Computed values

Calculations on tolbachite (CuCl₂) with revTPSS (remark: it relaxed far from the starting structure) yield a computed band gap of 0.97 eV. Calculations on calcite-type CoCO₃ with MS2 yield a lattice constant a of 4.667 Å and a lattice constant c of 14.792 Å. Experiment gives it a = 4.658, c = 14.958 Å (calcite type (cobalticalcite), 299 K, X-ray diffraction). Calculations on V2AlC MAX phase (P63/mmc) with vdW-DF-cx (remark: without LO-TO splitting) yield a highest zone-center phonon of 715 cm⁻¹. Calculations on rhombohedral PtTe (R-3m) with revPBE+D3 yield a volume of 21.7 Å³ per atom. When it is measured, the volume is 22.65 Å³/atom (diffraction). Calculations on tetragonal ThOSe (P4/nmm) with r2SCAN+rVV10, corrected for spin-orbit coupling yield a formation energy of -3.27 eV per atom. With HSE06+D3, we obtain for α-Li₃BO₃ a volume of 8.2 Å³ per atom. Experimentally, Li3BO3 (P21/c) has a volume of 8.74 Å³/atom (diffraction). Calculations on δ-TiH2 (Fm-3m) with PBE0 yield a lattice constant a of 4.378 Å. As measured, it has a = 4.46 Å (γ, face-centred cubic). With r2SCAN0, we obtain for perovskite KTaO₃ a computed band gap of 4.69 eV. In experiments on it, the band gap is 3.5 eV (powder, diffuse reflectance). Calculations on Nb₂SnC MAX phase with PBE+D3 yield an isotropic shear modulus of 90.9 GPa, an isotropic Young's modulus of 233 GPa, an isotropic Poisson's ratio of 0.281, an elastic constant C11 of 279 GPa, an elastic constant C12 of 106 GPa and an elastic constant C13 of 137 GPa. In the lab, Nb2SnC (P63/mmc) shows a Young's modulus of 216 GPa (211 MAX phase). With rVV10, we obtain for hexagonal La₃CuGeSe₇ (P6₃) a lattice constant a of 10.853 Å and a lattice constant c of 6.263 Å. Experimentally, it has a = 10.725, c = 6.133 Å (diffraction). Calculations on spinel CdCr2S4 (Fd-3m) with AM05 yield a volume of 18.8 Å³ per atom. In the lab, it shows a volume of 19.05 Å³/atom (diffraction). With PET-OMat (a learned potential that was trained on PBE), at its own relaxed structure and not DFT's, we obtain for orthorhombic Na₂SiO₃ (Cmc2₁) a volume of 13.3 Å³ per atom. Experiment gives it a volume of 12.58 Å³/atom (diffraction).